At the DFT-PBEsol level, the (001) surface plane of theta-Al2O3 (slab thickness = 5.5 Å) shows a surface energy of 1.14 J/m². Experimentally, Al2O3 (phase not stated) has a mean surface energy of 0.905 J/m² (polycrystal).
At the EAM (force field) level, Co (space group Fm-3m) shows a volume of 11.3 Å³ per atom. In experiments on it, the volume is 11.13 Å³/atom (diffraction).
At the DFT-PBEsol level, a neutral Cu-on-Ga antisite in 2H-CuGaO2 (space group P63/mmc) (32-atom cell) shows a mean outward shift of the defect site's first shell of neighbours of 0.034 Å and a largest shift of a host atom of 0.048 Å.
According to DFT-PBE, a neutral Mo-site vacancy (site 2 of 2) in hexagonal MoN (space group P63/mmc) (supercell size: 32 atoms, chemical potential limit: Mo-rich) (remark: doubtful: it includes the strain energy of another functional's geometry) has a formation energy of -0.32 eV.
At the DFT-PBEsol level, β-La shows a density of states within about 0.2 eV of the Fermi level of 1.774 states/eV per atom and a mean Fermi velocity of 4.564 10⁵ m/s.
At the HSE06@PBE level, a neutral P-on-Ga antisite defect in tetragonal Ga2AlPAs2 (space group I-4m2) (30 atoms per supercell) shows a calculated widest gap near the Fermi level of 0.905 eV and a calculated gap between filled and empty levels of 0.756 eV.
At the DFT (r2SCAN) level, the (110) surface plane of tetragonal TiNbRu2 (space group P4/mmm) (slab thickness = 6.5 Å) shows a work function of 4.55 eV.
At the optB86b-vdW level, a neutral Te vacancy (site 6 of 9) in BiSb5Te9 (space group P1) (30-atom cell) shows a calculated widest gap near the Fermi level of 0.231 eV and a calculated gap between filled and empty levels of 0.231 eV.
At the DFT-PBE level, a neutral O-site vacancy (site 2 of 6) in trigonal La3YO6 (space group P3m1) (30-atom supercell, referenced to the pure elements) shows a formation energy of 6.16 eV.
At the DFT-PBEsol level, the (010) surface plane of orthorhombic CoFe (space group Cmme) (slab thickness = 7.9 Å) shows a density of states within about 0.2 eV of the Fermi level of 1.142 states/eV per atom, a spin polarisation near the Fermi level of -66.05 % and a largest spin moment on one atom of 2.688 μB.
According to DFT-PBEsol, a neutral O self-interstitial in orthorhombic MgZnSiO4 (space group Imma) (28-atom supercell, referenced to the pure elements) has a formation energy of 1.46 eV.
According to DFT-PBE, trigonal Cs3Sb2Br9 (space group P-3m1) has a lattice constant a of 8.141 Å and a lattice constant c of 9.949 Å. Measurements on Cs3Sb2Br9 (P-3m1) find a = 7.93, c = 9.716 Å.